Simulation summary

## CaPtH4 (Immm)
HISS results
calculated minimum direct band gap: 2.939 eV

## Ca3Ag2F8 (#10)
HSE06 results
calculated minimum direct band gap: 4.454 eV

## NaTaN2 (I-42d)
GGA-PBEsol results
calculated minimum direct band gap: 2.811 eV

## Cd2HgSeTe2 (#8), (010) facet, slab thickness = 9.0 Å
HSE06 results
calculated minimum direct band gap: 1.822 eV

## MgCdZn2Te4 (#160), (11-20) facet, slab thickness = 8.8 Å
HSE06 results
calculated minimum direct band gap: 2.651 eV

## Al5P2AsSb2 (#160), (11-20) facet, slab thickness = 4.1 Å
GGA-PBEsol results
calculated minimum direct band gap: 1.790 eV

## Rb2CaCl2I2 (#139), (100) facet, slab thickness = 8.0 Å
HSE06 results
calculated minimum direct band gap: 4.399 eV

## HfTiSi2O8 (#71)
GGA-PBEsol results
calculated minimum direct band gap: 1.395 eV

## Sb2SSeTe (#12), two-dimensional crystal, 3-layer
TM results
remark: doubtful: the gap is so narrow that the bands may be crossed or inverted
calculated minimum direct band gap: 0.149 eV

## GaSF (Pnnm)
HSE06+D3 results
calculated minimum direct band gap: 4.620 eV

## Ba2BiSbO6 (C2/m)
r²SCAN results
calculated minimum direct band gap: 3.300 eV

## In4AlP2Sb3 (#44), (010) facet, slab thickness = 4.4 Å
WC results
calculated minimum direct band gap: 0.450 eV

## ScBiO3 (P21/c), (001) surface, 11.3 Å film
HSE06 results
calculated minimum direct band gap: 4.208 eV

## cadmium metastannate (#62), (100) facet, slab thickness = 11.2 Å
HSE06 results
calculated minimum direct band gap: 2.491 eV
experiment: bulk CdSnO3 (Pnma): band gap 3.0 eV (powder)

## Zn2GeTe4 (#121)
r²SCAN results
calculated minimum direct band gap: 1.266 eV

## Si4C3Ge (Pmc21)
GGA-PBEsol results
calculated minimum direct band gap: 0.469 eV

## Cd2Hg2SSe3 (#156), (11-20) facet, slab thickness = 4.3 Å
r²SCAN results
calculated minimum direct band gap: 2.077 eV

## LuScS2Br2 (#25), two-dimensional crystal, 1 ML
HSE06+D3(BJ) results
calculated minimum direct band gap: 3.438 eV
hole eff. mass (directional harmonic avg.): 0.452 m₀

## TiSi3C4 (Cm), (010) surface, 7.8 Å film
optB88-vdW results
calculated minimum direct band gap: 1.121 eV

## Hf2S3Te (C2/m), sheet, 3 layers
HSE06+D3 results
calculated minimum direct band gap: 0.703 eV

## Cd2ZnSeTe2 (#36), (010) facet, slab thickness = 3.8 Å
HSE06 results
calculated minimum direct band gap: 2.696 eV

## Mg5Se4Te (#119), (100) facet, slab thickness = 8.6 Å
HSE06 results
calculated minimum direct band gap: 2.936 eV

## LaZnPS (#166), (11-20) facet, slab thickness = 4.3 Å
HSE06 results
calculated minimum direct band gap: 2.577 eV

## Pt2SSe3 (#8), two-dimensional crystal, 1 ML
HSEsol results
calculated minimum direct band gap: 2.013 eV

## In4Se3S (Pm), sheet, 2 layers
HSE06+D3 results
calculated minimum direct band gap: 1.957 eV

## indium(II) telluride (#166), two-dimensional crystal, 2-layer
HSE06+D3 results
calculated minimum direct band gap: 1.588 eV
hole eff. mass (directional harmonic avg.): 2.359 m₀
experiment: InTe (P63/mmc): band gap 2.1 eV (film, 1 layer, scanning tunnelling spectroscopy)

## Sr2CuO2Br (R-3m), (11-20) surface, 8.0 Å film
SG4 results
calculated minimum direct band gap: 1.577 eV

## GaAl2N3 (C2/m)
HSEsol results
calculated minimum direct band gap: 4.871 eV
experiment: GaAl2N3 (alloy, P63mc): band gap 4.87 eV (film, optical transmittance and reflectance)

## Cu2HfSSe2 (#12), (001) facet, slab thickness = 19.9 Å
GGA-PBEsol results
calculated minimum direct band gap: 0.412 eV

## MgHgS2 (Cm), (010) surface, 8.2 Å film
sX-LDA results
calculated minimum direct band gap: 2.442 eV

## CoAsO4 (#12), two-dimensional crystal, 1 ML
r2SCAN+D3(BJ) results
calculated minimum direct band gap: 2.118 eV

## LiSb3O4Cl2 (#38), (110) facet, slab thickness = 3.7 Å
HSE06 results
calculated minimum direct band gap: 3.997 eV